First-principles data

AlAu2Cu9 (P-3m1) was studied in HSE06, where its density of states N(E) averaged over approximately EF ± 0.4 eV equals 0.257 states/eV per atom.

Ni3RuSi8 (Pm-3m, no. 221) ((001) biaxial strain, ε = +1.6%) was studied in PBEsol, where its density of states N(E) averaged over approximately EF ± 0.4 eV equals 0.247 states/eV per atom and its average in-plane stress (σxx + σyy)/2 (tensile > 0) equals 2.423 GPa.

NiIr5 (P4/mmm, no. 123) was studied in r2SCAN, where its density of states N(E) averaged over approximately EF ± 0.4 eV equals 1.006 states/eV per atom and its highest zone-center phonon frequency of the computed cell equals 253.0 cm⁻¹.

Pt3NbS6Se2 (P3m1, no. 156) was studied in HSE06+D3(BJ), where its density of states N(E) averaged over approximately EF ± 0.4 eV equals 0.170 states/eV per atom.

Ge5C (P-6m2, no. 187) was studied in LDA, where its density of states N(E) averaged over approximately EF ± 0.4 eV equals 0.144 states/eV per atom.

Within HSE06, Co4HfNbSi4 (Cmmm) is found to have a density of states N(E) averaged over approximately EF ± 0.4 eV of 0.302 states/eV per atom, an arithmetic mean of the Voigt and Reuss shear moduli of 133.7 GPa, a Young's modulus E in the Hill approximation of 333.7 GPa, a highest zone-center phonon frequency of the computed cell of 542.8 cm⁻¹, an excess enthalpy over a mechanical mixture of I4/mmm Co2HfSi2 and I4/mmm Co2NbSi2 of 4.950 meV atom⁻¹ and a νH of 0.248.

Within r2SCAN, Lu6As2PSb3 (C2/m) is found to have a density of states N(E) averaged over approximately EF ± 0.4 eV of 0.134 states/eV per atom, an arithmetic mean of the Voigt and Reuss shear moduli of 52.86 GPa, a Young's modulus E in the Hill approximation of 129.0 GPa, a νH of 0.220, a longitudinal wave velocity of the polycrystalline aggregate of 4.081 km/s and a transverse acoustic velocity vT in polycrystalline form of 2.445 km/s.

L12 ScAl3 (Pm-3m) was studied in HSE06, where its density of states N(E) averaged over approximately EF ± 0.4 eV equals 0.258 states/eV per atom.

Al2Ru3Mo (P4/mmm, no. 123) was studied in PBEsol, where its density of states N(E) averaged over approximately EF ± 0.4 eV equals 0.646 states/eV per atom and its highest zone-center phonon frequency of the computed cell equals 357.1 cm⁻¹.

Nb2MoCN2 (Amm2) was studied in r2SCAN+SOC, where its density of states N(E) averaged over approximately EF ± 0.4 eV equals 0.192 states/eV per atom.

ScMnNi2 (P4/mmm) was studied in revTPSS, where its density of states N(E) averaged over approximately EF ± 0.4 eV equals 0.636 states/eV per atom, its spin polarization near the Fermi level equals -52.22 % and its largest on-site spin moment equals 3.531 Bohr magnetons.

EuLaZnIn (Imm2) was studied in HSE12s, where its density of states N(E) averaged over approximately EF ± 0.4 eV equals 0.579 states/eV per atom, its spin polarization near the Fermi level equals 13.89 % and its largest on-site spin moment equals 7.052 Bohr magnetons.

calcium diantimonide (CaSb2) (P2_1/m, no. 11) was studied in r2SCAN, where its density of states N(E) averaged over approximately EF ± 0.4 eV equals 0.267 states/eV per atom and its highest zone-center phonon frequency of the computed cell equals 191.6 cm⁻¹.

AlNi2Ti (I4/mmm, no. 139) was studied in r2SCAN, where its density of states N(E) averaged over approximately EF ± 0.4 eV equals 0.740 states/eV per atom.

RhIr2Ta3Zr6 (Cmmm, no. 65) was studied in SG4, where its density of states N(E) averaged over approximately EF ± 0.4 eV equals 0.894 states/eV per atom.

NaLi2Se9 (Imm2) was studied in r2SCAN+D3(BJ)-ATM, where its density of states N(E) averaged over approximately EF ± 0.4 eV equals 0.263 states/eV per atom.

AlInScZr (I4/mmm, no. 139) was studied in HSE06, where its density of states N(E) averaged over approximately EF ± 0.4 eV equals 0.561 states/eV per atom, its arithmetic mean of the Voigt and Reuss shear moduli equals 55.09 GPa, its Young's modulus E in the Hill approximation equals 137.3 GPa, its highest zone-center phonon frequency of the computed cell equals 300.7 cm⁻¹, its excess enthalpy over a mechanical mixture of P4/mmm Zr2InAl and P4/mmm Sc2InAl equals 23.94 meV atom⁻¹ and its νH equals 0.246.

pyrochlore Lu2V2O7 (Fd-3m) (at 6 GPa) was studied in r2SCAN-L, where its density of states N(E) averaged over approximately EF ± 0.4 eV equals 0.287 states/eV per atom, its spin polarization near the Fermi level equals 99.13 % and its largest on-site spin moment equals 0.980 Bohr magnetons. Experimentally, Lu2V2O7 (Fd-3m) at ambient pressure has an ordered moment of 0.95 μB (powder, for V, 5 K, SQUID saturation moment per V).

TlAl2Mn3Ti6 (Cmmm, no. 65) (keeping the Ti6Mn3TlIn2 lattice) was studied in PBEsol, where its density of states N(E) averaged over approximately EF ± 0.4 eV equals 0.696 states/eV per atom.

ScPdSi (Pnma) was studied in LDA, where its density of states N(E) averaged over approximately EF ± 0.4 eV equals 0.646 states/eV per atom.

Within r2SCAN, NbTaSc6O2 (Fm-3m, no. 225) is found to have a density of states N(E) averaged over approximately EF ± 0.4 eV of 1.079 states/eV per atom, a highest zone-center phonon frequency of the computed cell of 407.3 cm⁻¹ and an excess enthalpy over a mechanical mixture of Pm-3m Sc3NbO and Pm-3m Sc3TaO of -0.060 meV atom⁻¹.

YLaSb (P4/nmm, no. 129) was studied in r2SCAN+SOC, where its density of states N(E) averaged over approximately EF ± 0.4 eV equals 0.905 states/eV per atom.

antimony(V) selenide (Sb2Se5) (C2/c, no. 15) was studied in HSE06, where its density of states N(E) averaged over approximately EF ± 0.4 eV equals 0.279 states/eV per atom.

Ga4NbZr (F-43m, no. 216) was studied in HSE06, where its density of states N(E) averaged over approximately EF ± 0.4 eV equals 0.319 states/eV per atom and its highest zone-center phonon frequency of the computed cell equals 321.9 cm⁻¹.

Within HSE06, half-Heusler MgPtSb (F-43m) is found to have a density of states N(E) averaged over approximately EF ± 0.4 eV of 0.373 states/eV per atom and a highest zone-center phonon frequency of the computed cell of 247.4 cm⁻¹.

Co2LuCaGe2 (C2/m, no. 12) was studied in N12, where its density of states N(E) averaged over approximately EF ± 0.4 eV equals 0.821 states/eV per atom.

Within r2SCAN, GaZn3Mn4Ge4 (Amm2, no. 38) is found to have a density of states N(E) averaged over approximately EF ± 0.4 eV of 0.445 states/eV per atom, a spin polarization near the Fermi level of -8.33 %, a highest zone-center phonon frequency of the computed cell of 282.1 cm⁻¹, a largest on-site spin moment of 2.752 Bohr magnetons and an excess enthalpy over a mechanical mixture of I4/mmm MnGaGe and I4/mmm MnZnGe of 2.203 meV atom⁻¹.

Within PBEsol, La2HfZrGe2 (C2/m) is found to have a density of states N(E) averaged over approximately EF ± 0.4 eV of 1.197 states/eV per atom, a highest zone-center phonon frequency of the computed cell of 205.6 cm⁻¹ and an excess enthalpy over a mechanical mixture of I4/mmm LaZrGe and I4/mmm LaHfGe of 0.629 meV atom⁻¹.

Within optB88-vdW, La2Y2O (P4/mmm) is found to have a density of states N(E) averaged over approximately EF ± 0.4 eV of 1.028 states/eV per atom.

WGe2 (I4/mmm) was studied in r2SCAN, where its density of states N(E) averaged over approximately EF ± 0.4 eV equals 0.223 states/eV per atom.

NbTe3Se8 (C2/m) was studied in r2SCAN+D3(BJ), where its density of states N(E) averaged over approximately EF ± 0.4 eV equals 0.383 states/eV per atom and its highest zone-center phonon frequency of the computed cell equals 224.5 cm⁻¹.

Mo9W2Nb (Immm, no. 71) (+1.5% biaxial (010) strain at constant perpendicular cell length) was studied in r2SCAN, where its density of states N(E) averaged over approximately EF ± 0.4 eV equals 0.544 states/eV per atom, its strain energy per atom equals 13.38 meV atom⁻¹ and its average in-plane stress (σxx + σyy)/2 (tensile > 0) equals 8.692 GPa.